Calculated properties

DFT (LDA) predicts that Ge7Pb (space group Pmm2) (remark: without LO-TO splitting) has a highest-frequency Γ mode without LO–TO splitting of 281 cm^-1. HSE06@PBE predicts that ZnIn2Te4 (space group I-4) (+0.8% biaxial strain in the (001) plane) has a calculated band gap of 1.4 eV. As measured, unstrained ZnIn2Te4 (I-4) has a band gap of 1.4 eV (indirect, photoconductivity). WC predicts that Al4Co2IrNi (space group Pmm2) has a density of states N(E) averaged over approximately EF ± 0.2 eV of 0.499 states/eV per atom, an electron spin polarization in an energy window around EF of 10.36 % and a largest atomic spin magnetic moment of 0.423 μ_B. DFT-PBEsol gives TiMoP (space group Pmn21) (+2.4% biaxial strain in the (001) plane, other dimensions held) (remark: doubtful) an energy difference ΔE with respect to the unstrained lattice of 23.08 meV/atom. PET-OMAD-S (machine-learned potential) predicts that AlSb2Tl (space group P-4m2) has a volume of 33 A^3/atom. PBE+D3(BJ) gives ZrTe2 (space group P-3m1) (on the lattice of IrTe2) an average nearest-neighbor distance ⟨dNN⟩ of 2.763 Å and an average distance from the Zr site to its 6 nearest neighbors of 2.763 Å. DFT-PBEsol predicts that O10SbTa3 (space group Pm) (+1.6% uniaxial deformation along [100]) has a longest center-to-vertex distance in the O coordination polyhedron of 2.036 Å. MACE-MPA-0 (machine-learned potential) predicts that LiPdSi2 (space group Cmcm) (remark: doubtful: it relaxed to a cell whose proportions differ from the given one's by over 8%) has an enthalpy of formation of -0.3 eV atom⁻¹. DFT-PBEsol predicts that GeO4Ti (space group F-43m) (P = 6 GPa) (remark: without LO-TO splitting) has a highest-frequency Γ mode without LO–TO splitting of 1121 cm^-1. DFT-r2SCAN gives CaGaLi (space group P-6m2) (in the unit cell of LiCaSn) (remark: without LO-TO splitting) a highest-frequency Γ mode without LO–TO splitting of 312 cm^-1. DFT-PBE predicts that AlBi2O6Ru (space group Fm-3m) (remark: doubtful) has a largest atomic spin magnetic moment of 0.469 μ_B. MACE-MPA-0 (machine-learned potential) predicts that LaCeCu2Sn2 (space group P-3m1) has an elastic constant C44 of 43.76 GPa. DFT-HSE06 gives O6PbSn2Sr (space group P-6m2) a calculated smallest direct gap of 4.018 eV. PBE+D3 predicts that Ge3N2O3 (space group Cmc2_1) (remark: doubtful: it includes the strain energy of another functional's geometry) has an enthalpy of formation of -0.8 eV atom⁻¹. MACE-MPA-0+D3(BJ) (machine-learned potential) predicts that hexagonal AlO3Y (space group P6_3/mmc) has a volume of 12 A^3/atom. As measured, it has a volume of 12.34 Å³/atom (diffraction). SevenNet-0 (machine-learned potential) predicts that GaIn2N5Sc2 (space group Imm2) has an enthalpy of formation of -0.7 eV atom⁻¹. DFT (LDA) gives B1 CNb a density of states N(E) averaged over approximately EF ± 0.2 eV of 0.352 states/eV per atom and an average vF of 8.299 10⁵ m/s. PBE+D3(BJ) predicts that HfSe8Zr3 (space group P-3m1) (under biaxial strain of +1.6% in the (0001) plane) has a volume of 25 A^3/atom. PBE+D3 predicts that BaSb2 (space group P6/mmm) has a density of states N(E) averaged over approximately EF ± 0.2 eV of 0.567 states/eV per atom, an average vF of 4.947 10⁵ m/s, a Hill-averaged shear modulus GH of 10.11 GPa, a modulus of elasticity (Hill average) of 27.51 GPa, an elastic constant C11 of 65.08 GPa and an elastic constant C12 of 52.85 GPa. SevenNet-l3i5 (machine-learned potential) predicts that ScTaO4 (space group P-4m2) has a volume of 11 A^3/atom. MS2 predicts that Ge2O6SnTi (space group P4/mmm) (remark: doubtful) has a harmonic average of the effective mass of holes over crystal directions of 1.431 m0. PBEsol+U gives O4SiTi (space group Cmmm) a volume of 9 A^3/atom. AM05 gives MgO2Zn (space group P3m1) a volume of 12 A^3/atom. MACE-MPA-0 (machine-learned potential) predicts that GaCu2InO4 (space group P-3m1) has a Hill-averaged shear modulus GH of 43.81 GPa, a modulus of elasticity (Hill average) of 118.1 GPa, an elastic constant C11 of 176.9 GPa, an elastic constant C12 of 83.61 GPa, an elastic constant C13 of 87.25 GPa and an elastic constant C33 of 336.9 GPa.